Calculated properties

Ba2MgCl4I2 (space group I4/mmm), at 0.5 GPa | PBEsol | volume per atom: 35.4 Å³/atom
AuInI4 (space group C2/m, No. 12), at 3 GPa | PBE+D3(BJ) | volume per atom: 31.1 Å³/atom
Te-I | PBE+D3(BJ) | volume per atom: 32.1 Å³/atom [measured: volume 33.77 Å³/atom (diffraction)]
WNbS4 (space group P21/m, No. 11), at 6 GPa | PBE+D3(BJ) | volume per atom: 16.7 Å³/atom
Co2Au (space group P63/mmc, No. 194), at 6 GPa | MACE-MPA-0 (machine-learned potential) | volume per atom: 13.2 Å³/atom
Ba2NbTiO6 (space group P4/mmm) | PET-OMAD-S (machine-learned potential) | volume per atom: 13.1 Å³/atom
chalcopyrite CdGeP2 (space group I-42d, No. 122), ε_[100] = -1.5%, uniaxial | PET-MAD-S 1.6+D3(BJ) (machine-learned potential) | volume per atom: 22.1 Å³/atom [measured: unstrained CdGeP2 (I-42d): volume 22.15 Å³/atom (diffraction)]
Pb2HfSnO6 (space group P4mm, No. 99) | rSCAN | volume per atom: 13.8 Å³/atom
WSbBr (space group P-6m2, No. 187) | rev-vdW-DF2 | volume per atom: 22.2 Å³/atom
rock-salt ScN (space group Fm-3m, No. 225), ε_[001] = +0.5%, uniaxial | WC | volume per atom: 11.2 Å³/atom [measured: unstrained ScN (Fm-3m): volume 11.46 Å³/atom (diffraction)]
LaLiH2F2 (space group R3m, No. 160), at 8 GPa | PBEsol | volume per atom: 10.6 Å³/atom
β-Mg2Si | r2SCAN | volume per atom: 21.1 Å³/atom [measured: volume 21.34 Å³/atom (diffraction)]